DFT results

TaWS₄ (tantalum tungsten sulfide) (Cm, #8); rev-vdW-DF2; formation enthalpy -1.17 eV per atom
Li₂HCl (R-3m, #166), (10-10) surface, 3.8 Å thick; PBEsol; film thickness t from the outermost nuclear positions 3.535 Å; shortest interatomic contact 1.876 Å
CoPt₂Ni₂ intermetallic (Imm2, #44), (010) surface, 7.2 Å thick; PBEsol; magnetic moment per atom 0.83 μ_B/atom
Si5Ge3 (P-43m), As substituting for Si (next to 4 Si), 1 in 40; PET-OMat-S (machine-learned potential); substitutional energy 0.23 eV
GeAs₅Te₉ (Cm, #8), distant dopant pair; rVV10; lattice parameter a 14.63 Å; lattice parameter b 12.28 Å; unit cell dimension c 10.20 Å; minimum Ge–Ge separation 6.205 Å
HfTiN₂ (hafnium titanium nitride) (P4/mmm, #123), (110) surface, 4.3 Å thick; PBE; surface energy γ 1.42 J/m²
wurtzite AlSb, (11-20) surface, 10.9 Å thick; rSCAN; ionisation energy 5.28 eV [experimental value: AlSb (phase not stated): ionisation energy = 5.22 eV (photothreshold)]
TiNbSi₂ (titanium niobium silicide) (Immm, #71), (010) surface, 8.9 Å thick; PBEsol; mean nearest-neighbour distance 2.569 Å; film thickness t from the outermost nuclear positions 6.693 Å; shortest interatomic contact 2.548 Å
Ta₄NbVN₆ (tantalum niobium vanadium nitride) (P3, #143); MACE-MPA-0 (machine-learned potential); shear modulus (VRH average) 81.28 GPa; Young's modulus E in the Hill approximation 219.3 GPa; highest Γ-point phonon frequency of the simulation cell 517.2 cm⁻¹; enthalpy of mixing ΔH_mix from the P-6 end members Ta₅VN₆ and Nb₅VN₆ -6.851 meV atom⁻¹; Poisson's ratio (Voigt–Reuss–Hill average) 0.349; aggregate compressional wave velocity V_P 5.394 km s⁻¹
AlInGa₄As₆ (aluminum indium gallium arsenide) (Cm, #8); r2SCAN; volume per atom 23.7 Å³/atom
SnGeSi₂O₈ (Pm, #6); MACE-MPA-0+D3(BJ) (machine-learned potential); bulk elastic modulus 240 GPa
Ga6Al2PAs7 (P3m1), Sn substituting for Ga (site 6 of 6), 1 in 18; PBEsol; lattice parameter a 4.000 Å; unit cell dimension c 26.25 Å; average bond length at the dopant site (4 nearest neighbors) 2.639 Å; ΔV/V (per-atom volumes) 1.518 %
In₂Al₅Ga₃Sb₁₀ (indium aluminum gallium antimonide) (Pm, #6); PBEsol; volumetric mass density 4.941 g cm⁻³; mean nearest-neighbour distance 2.670 Å; mean bond length at the Ga site for 4-fold coordination 2.669 Å; mean bond length at the Al site for 4-fold coordination 2.680 Å
CaCo₂Ge₂ (calcium cobalt germanide) (I4/mmm, #139); PET-OMat-S (machine-learned potential); volume per atom 16.4 Å³/atom
C40 NbSi₂ (P6₂22, #180), (0001) surface, 4.4 Å thick; PBEsol; DOS within ~0.2 eV of E_F 0.501 states/eV per atom
Lu₂AlGaB₈ (lutetium aluminum gallium boride) (Amm2, #38), (010) surface, 13.8 Å thick; optB86b-vdW; work function φ 4.34 eV
BeZnO₂ (beryllium zinc oxide) (P3m1, #156), (11-20) surface, 5.9 Å thick; PW91; electron affinity (EA) 3.48 eV
GeSi₉ (R3m, #160), neutral point defect Va(Ge), 40 atoms/cell; LDA (remark: doubtful); net magnetic moment of the simulation cell (spin only) 0.000 Bohr magnetons
clinopyroxene MgGeO₃, (001) surface, 7.7 Å thick; PBE+D3(BJ) (remark: doubtful: the cells may differ in a second way, such as a distortion that only some of them made, so their differences needn't come from the stated change); computed minimum direct energy gap 1.733 eV [experimental value: bulk MgGeO3 (Pbca): optical gap = 5.68 eV (polycrystal, 295 K, diffuse reflectance)]
Cs₂AgAuO₂ (cesium silver gold oxide) (Fmmm, #69); SevenNet-l3i5 (machine-learned potential); bulk elastic modulus 23 GPa
GaAlAsSb (Cm), Cd substituting for Ga (next to 2 As and 2 Sb), 1 in 8; PBE; substitutional energy 0.55 eV
PdNiSi (palladium nickel silicide) (P31m, #157); PBE; lattice parameter a 6.155 Å; unit cell dimension c 3.504 Å
ScGe2SbTe5 (P3m1); rVV10; bulk elastic modulus 41 GPa
ScGaAl₂N₄ (scandium gallium aluminum nitride) (Pmm2, #25), point defect Cd(Al) (site 3 of 4), 25% Cd-doped; mBJ (remark: doubtful); net magnetic moment of the simulation cell (spin only) 0.419 Bohr magnetons; largest single-site spin moment (m_max) 0.114 Bohr magnetons
Li₂SbNbO₆ (R-3, #148), (11-20) surface, 5.2 Å thick; PBE; computed minimum direct energy gap 2.481 eV
InSb₃Se₄TeS, freestanding sheet; HSE06; computed band gap 0.94 eV
Ga₂TeSe (P-6m2, #187); PBE+D3(BJ); C44 11.83 GPa; Poisson's ratio (Voigt–Reuss–Hill average) 0.232
Sn2S3Se (P21/m), sheet, 1 layer; LDA; ionisation energy 6.32 eV
L10 AgAu; PBEsol; computed band gap 0.00 eV
WMoTe2S2, sheet; Stillinger-Weber (force field); mixing enthalpy ΔH_mix with respect to WMoS₄ and WMoTe₄ in the same 2D structure 67.58 meV atom⁻¹
Ti3CrMo2N6 (P-6); PBEsol; volume per atom 10.0 Å³/atom
BeZn₅O₆ (beryllium zinc oxide) (P31m, #157); PBE; volumetric mass density 5.286 g cm⁻³; mean nearest-neighbour distance 1.858 Å; lattice parameter a 5.515 Å; unit cell dimension c 5.151 Å; mean bond length at the Be site for 4-fold coordination 1.692 Å; mean bond length at the Zn site for 4-fold coordination 2.003 Å